First-principles data

formula & symmetry & system & observed & theory & remark & result \\
\hline
RhTe$_{6}$Br$_{3}$ & R$\bar{3}$c, rhombohedral & - & - & HSE06+D3(BJ) & - & theoretical widest band gap in the vicinity of the Fermi level 1.703 eV; theoretical electronic gap between occupied and empty levels 1.703 eV \\
TiVMo2N4 & P3m1 & (11-20) surface, 7.0 Å film & - & AM05 & - & workfunction 3.46 eV \\
A15 Mo$_{3}$Si & - & Mn$_{\mathrm{Si}}$, 1 in 8 & - & DFT-r2SCAN & - & density of states within about 0.4 eV of the Fermi energy 0.478 states/eV per atom; spin polarization around the Fermi energy -1.27 %; net spin magnetization integrated over the cell 3.774 μB; highest spin moment of any atom 3.492 μB \\
Bi5SbSe2Te7 & P1 & Br substituting for Se (next to 6 Bi), 1 in 4 & - & r2SCAN+D3(BJ) & - & a-axis length 4.312 Å; b 11.66 Å; unit-cell edge length c 11.40 Å; average distance from the impurity site to the 6 nearest atoms 3.264 Å; atomic volume change ΔΩ/Ω$_{0}$ 1.100 % \\
Zr4TiZn & P4/mmm & (101) surface, 9.0 Å film & - & DFT-r2SCAN & - & workfunction 3.34 eV \\
Pt$_{2}$W & Cmcm, orthorhombic & (001) surface plane, 11.3 Å film & - & DFT-HSE06 & - & workfunction 5.44 eV \\
PdSeI$_{2}$ & P2$_{1}$/m, monoclinic & - & - & r2SCAN+D3(BJ) & - & volume per atom 28.3 Å³ per atom \\
NbFePb$_{2}$O$_{6}$ & Amm2, orthorhombic & - & PbFe0.5Nb0.5O3 (alloy, rhombohedral perovskite, R3): ordered moment = 2.55 μB (polycrystal, for Fe, 4.2 K, neutron diffraction) & HISS & not the ground state & highest spin moment of any atom 4.225 μB \\
Na3InCl6 & R3 & Mg substituting for Na (site 3 of 3), 1 in 9 & - & PBEsol+D3(BJ) & doubtful: it includes the strain energy of another functional's geometry & substitution energy E$_{sub}$ 0.67 eV \\
Cs3K2AuAs2 & R-3m & (11-20) surface, 6.0 Å film & - & N12 & - & workfunction 1.11 eV \\
demicheleite-(Cl) (BiSCl) & Pnma, orthorhombic & - & band gap = 1.89 eV (experimental value quoted from Springer Materials) & evGW@r2SCAN & - & theoretical widest band gap in the vicinity of the Fermi level 2.968 eV; theoretical electronic gap between occupied and empty levels 2.968 eV \\
SnRhIrLaP & P4/nmm, tetragonal & (100) surface plane, 4.1 Å film & - & HSE12 & - & workfunction 4.05 eV \\